compound; space group; system; theory; remark; result; experiment
tetragonal NbVGe₂Sb₂; P4mm; -; r2SCAN meta-GGA; -; N(E) within ~0.4 eV of EF 0.278 states/eV per atom; -
tetragonal ZrRuPdGa; I4̄m2; (100) slab, thickness t = 4.2 Å; r2SCAN+D3(BJ)-ATM; -; surface energy σ 1.92 J m⁻²; -
Mg3AgCu2; P4/mmm; (110) surface, 8.8 Å film; rev-vdW-DF2; doubtful; N(E) within ~0.2 eV of EF 0.404 states/eV per atom; -
chalcopyrite ZnGeSb₂; -; Sn incorporated on the Sb sublattice, site fraction 1/16; SOGGA11; doubtful: it includes the strain energy of another functional's geometry; substitutional energy 0.04 eV; -
SnGeBi₄Te₈; -; Sb incorporated on the Bi sublattice (site 1 of 2) in a sheet, Sb doping level: 12.5%; r2SCAN+SOC; -; electron affinity (EA) 4.82 eV; -
monoclinic As₂Te₃; -; Pt incorporated on the As sublattice (6-fold site), site fraction 1/12; r2SCAN+D3(BJ); -; substitutional energy -0.50 eV; -
Zr3MoC2N2; Cm; (010) surface, 6.4 Å film; r2SCAN meta-GGA; -; surface energy σ 2.75 J m⁻²; -
Pt5B2; C2/c; -; DFT-LDA; -; N(E) within ~0.4 eV of EF 0.376 states/eV per atom; -
triclinic Rb₂AgPS₄; P1̄; (001) slab, thickness t = 10.1 Å; DFT (PBEsol); -; surface energy σ 0.15 J m⁻²; -
monoclinic Sr₂NbN₃; C2/c; -; HSE06 hybrid DFT; -; "lattice parameter a 6.018 angstrom; b-axis lattice constant 11.22 angstrom; c 12.55 angstrom; conventional-cell β 92.42 deg"; a = 5.986, b = 11.227, c = 12.546 Å (cell quoted from ICSD 51028, on the paper's own axes)
BaAg2VSe2S2; C2; -; AM05; doubtful: it includes the strain energy of another functional's geometry; heat of formation -0.81 eV per atom; -
tetragonal AuCu₂SbS₄; I4̄2m; Ni incorporated on the Au sublattice, site fraction 1/4; AM05; doubtful: it includes the strain energy of another functional's geometry; substitutional energy -1.03 eV; -
tetragonal Ti₂Ge; P4/nmm; neutral Ti self-interstitial, simulation box of 24 atoms; DFT (PBEsol); -; N(E) within ~0.4 eV of EF 0.896 states/eV per atom; -
Sc2I3; C2/m; neutral Sc vacancy (4-fold site), 30-atom cell; r2SCAN+D3(BJ); -; "average outward displacement of the defect's nearest neighbors -0.165 angstrom; maximum displacement of a host atom from its unrelaxed position 0.294 angstrom"; -
rhombohedral CaSnO₃; R3̄; Cu incorporated on the Sn sublattice, site fraction 1/6; PBEsol+U; -; "total magnetic moment per cell 1 Bohr magnetons; largest on-site spin moment 0.537 Bohr magnetons"; -
hexagonal KBaSb; P6₃/mmc; (112̄0) slab, thickness t = 6.0 Å; HSE06 hybrid DFT; -; "average nearest-neighbor distance 3.496 angstrom; film thickness (nucleus to nucleus) 3.398 angstrom; min. internuclear distance 3.386 angstrom"; -